First-principles data

At the PET-MAD-S 1.6 (machine-learned potential) level, MoW2O9 (Cmmm, no. 65) shows a compression modulus of 167 GPa.
At the rev-vdW-DF2 level, a sheet of GeTiO3 (R-3) (1 layer) shows a conduction band minimum below the vacuum level of 4.07 eV.
At the WC level, wurtzite CdSe (10-10) (P63mc, no. 186) (15.2 Å thick layer) shows a valence band maximum below the vacuum level of 5.76 eV. When CdSe (wurtzite, P63mc) is measured, the ionisation energy is 6.62 eV (photothreshold).
According to PBE, TlSe (101) (I4/mcm, no. 140) (10.3 Å thick layer) has a calculated minimum direct energy gap of 0.754 eV. In experiments on bulk TlSe (I4/mcm), the smallest direct gap is 1.05 eV (along c, polarised optical measurement).
According to HSE06@PBE, Pb6S5Se (10-10) (P-3m1, no. 164) (7.4 Å thick layer) has a calculated minimum direct energy gap of 1.616 eV.
According to PBE, a neutral N vacancy (site 2 of 4) in α-Si3N4 (P31c) (28-atom cell) has a net spin magnetic moment per cell of 1 Bohr magnetons and a maximum site-projected spin moment of 0.050 Bohr magnetons.
According to revPBE, NbIrGe (010) (Pnma, no. 62) (7.8 Å thick layer) has a density of states N(E) averaged over approximately E_F ± 0.2 eV of 0.835 states/eV per atom.
According to PBE+D3, the neutral oxygen interstitial (O_{i}) in ordered Cs0.5K0.5Br (R-3m, no. 166) (pure-element reservoirs, 28-atom supercell) has a formation energy E_f of 0.80 eV.